Relaxed structures from a DFT study of H on F's site in CaF2 (Fm-3m)

They can include metastable forms and reference structures, such as a clean host or a free molecule. Learned potentials proposed many of the starting structures, and made any amorphous part.

A periodic cell (Ca20F39H, charge +2), relaxed in r2SCAN with forces of up to 0.25 eV/Å left:
60
Lattice="-2.7192 5.4383 8.1575 8.1575 5.4383 2.7192 -8.1575 5.4383 -2.7192" pbc="T T T"
F -4.282 6.793 -1.36
H -7.831 6.409 -0.324
Ca -2.709 2.754 -0.106
Ca -5.282 5.262 0.011
Ca -2.789 8.142 0.002
F -7.047 6.602 0.511
F -1.407 4.062 1.333
F 1.355 6.812 1.335
F -1.379 9.524 1.305
F 1.391 9.646 1.309
F -4.006 4.031 1.356
F 1.365 3.997 1.378
F -4.231 6.79 1.397
F -1.406 6.803 1.381
F -4.072 9.537 1.372
F -0.416 1.16 1.58
Ca -2.77 5.519 2.744
Ca 2.777 5.467 2.699
Ca 0.019 8.17 2.705
Ca -2.7 10.841 2.749
Ca -5.357 8.267 2.794
Ca -0.116 3.117 2.853
F 4.335 6.78 4.014
F -9.487 9.446 3.995
F -4.071 12.218 4.041
F -1.349 12.354 4.012
F 1.449 6.793 4.058
F -4.063 6.852 4.147
F -4.026 9.546 4.119
F -1.337 9.544 4.056
F 1.4 9.52 4.072
F -6.777 9.567 4.099
F 1.387 4.082 4.157
F -1.444 4.267 4.153
F -1.307 6.878 4.151
Ca 2.77 8.156 5.415
Ca -5.44 10.913 5.429
Ca -0.039 10.864 5.394
Ca -2.765 13.568 5.398
Ca 0.037 5.521 5.501
Ca -2.688 8.163 5.504
F 1.349 12.28 6.547
F -6.756 9.482 6.742
F 1.397 6.873 6.797
F -4.058 9.533 6.784
F -1.338 9.535 6.79
F 4.063 9.537 6.761
F 1.369 9.577 6.751
F -4.152 12.236 6.812
F -1.394 12.207 6.755
F -4.072 6.753 6.9
F -1.331 6.776 7.015
Ca -2.743 16.097 7.959
Ca 0.077 8.266 8.097
Ca -2.739 10.896 8.144
Ca 2.713 10.893 8.106
Ca 0 13.578 8.077
F 4.012 9.446 9.429
F 1.355 12.253 9.41
F 1.371 9.548 9.505
